DFT results

B1 BaSe | PBE+D4 | volume 35.8 Å³ per atom; vs experimental value: volume 35.94 Å³/atom (diffraction)
N₂OSiZr [Cm, #8] | SevenNet-0 (machine-learned potential) | volume 14.6 Å³ per atom
GeSiTi [P2/c, #13] | DFT (PBEsol) | volume 14.7 Å³ per atom
cuprite-type Ag₂O | PET-MAD-S 1.6 (machine-learned potential) | volume 18.0 Å³ per atom; vs experimental value: volume 17.50 Å³/atom (diffraction)
O₄Sn₃Zn [Pmm2, #25] | SevenNet-l3i5+D3(BJ) (machine-learned potential) | volume 17.4 Å³ per atom
AlB3P4 [P-43m] | SCAN | volume 13.8 Å³ per atom
BiK₂O₆Sb [R3, #146] | MACE-MPA-0 (machine-learned potential) | volume 16.9 Å³ per atom
In2GaAl2N5 [Cm] | DFT (PBEsol) | volume 12.4 Å³ per atom
BN [P-6m2] | rev-vdW-DF2 | volume 8.9 Å³ per atom; vs experimental value: BN (F-43m): volume 5.91 Å³/atom (diffraction)
IrPt [Pmmn] | MACE-MPA-0 (machine-learned potential) | volume 14.9 Å³ per atom
PdPtSi [P-62m, #189] | PET-OMAD-S (machine-learned potential) | volume 14.2 Å³ per atom
Cu₄Ni [C2/m, #12] | DFT (PBE) | volume 11.6 Å³ per atom
Pb₄S₃Se [Pm-3m, #221] | DFT-LDA | volume 25.1 Å³ per atom
LiNaO₆TaV [R3, #146] | PET-MAD-S 1.6 (machine-learned potential) | volume 10.6 Å³ per atom
Ni3Fe [I4/mmm] | DFT (PBEsol) | volume 10.6 Å³ per atom; vs experimental value: Ni3Fe (Pm-3m): volume 11.14 Å³/atom (diffraction)
Pb₂SSe [C2/m, #12] | PET-OMAD-S (machine-learned potential) | volume 27.0 Å³ per atom
FeLi₂Ni₃O₈ [R-3m, #166] | DFT (PBE) (remark: doubtful) | volume 9.5 Å³ per atom
Al₂BiLaO₆ [P4₂/mcm, #132] | DFT (PBEsol) | volume 10.7 Å³ per atom
CdO₄SiZn [I2₁2₁2₁, #24] | MACE-MPA-0+D3(BJ) (machine-learned potential) | volume 12.8 Å³ per atom
Te₈VZr [P422, #89] | SevenNet-l3i5 (machine-learned potential) | volume 32.1 Å³ per atom
zinc-blende SiGe [F-43m] | DFT-LDA | volume 20.6 Å³ per atom
Sb4Se3S3 [P2/m] | r2SCAN+rVV10 | volume 25.8 Å³ per atom
MgCu2-type V₂Zr | PET-OMat-S (machine-learned potential) | volume 16.5 Å³ per atom; vs experimental value: volume 17.15 Å³/atom (diffraction)
ZnSnAsSb [R3m] | r2SCAN meta-GGA | volume 28.3 Å³ per atom